DFT results

- ZrVSi2 (zirconium vanadium silicide) (space group No. 31), (100) slab, 7.3-Å-thick slab: DFT-LDA calculated energy band gap 0.00 eV
- hawleyite (cadmium sulphide), (110) slab, 14.6-Å-thick slab: PBE0@PBE E_vac − E_CBM 4.06 eV; vs experiment: CdS (P63mc): electron affinity = 4.8 eV (single crystal, photoemission)
- Cd3ZnS2Se2 (space group P3m1), Mg substituting for Zn, 1 in 4: r2SCAN meta-GGA lattice constant a 4.165 Å, lattice constant c 13.75 Å, average distance from the dopant site to its 4 nearest neighbors 2.550 Å, ΔV_atom/V_atom 0.793 %
- Bi2Te3 (space group R-3m), sheet, 1 layer: PBE+D3(BJ) ionization potential 5.36 eV; vs experiment: Bi2Te3 (R-3m): ionisation energy = 5.3 eV (photoemission threshold)
- InGaSe2 (indium gallium selenide) (space group No. 164), freestanding sheet, 1 monolayer: PBE+D3(BJ) (remark: doubtful) ionization potential 5.83 eV
- Te6O11Br2 (space group Cmcm), Al substituting for Te (3-fold site), 1 in 12: r2SCAN+D3(BJ) lattice constant a 11.61 Å, unit-cell parameter b 6.934 Å, lattice constant c 15.67 Å, average distance from the dopant site to its 3 nearest neighbors 1.777 Å, ΔV_atom/V_atom -0.757 %
- PtGe, (010) film, about 7 Å thick, with Pd for the outermost Pt: r2SCAN meta-GGA N(E) within ~0.2 eV of EF 0.370 states/eV per atom
- TaTi2Si3C6 (space group No. 156): DFT (PBEsol) heat of formation -0.11 eV atom⁻¹
- wurtzite mercury selenide (11-20) surface, 10.9-Å-thick slab: DFT (PBE) calculated direct gap Eg,dir 0.605 eV; vs experiment: bulk HgSe (F-43m): band gap = 0.0 eV (zero-gap material)
- TaSeSI2, freestanding sheet: DFT (PBEsol) calculated energy band gap 1.34 eV
- InAlSb2 (indium aluminum antimonide) (space group No. 160), neutral vacancy on the Al sublattice, 28 atoms per supercell: HSE06 hybrid DFT (remark: doubtful) net μ_spin per cell 1 Bohr magnetons
- TiVSnS6 (titanium vanadium tin sulfide) (space group No. 8): PBE+D3(BJ) calculated energy band gap 0.00 eV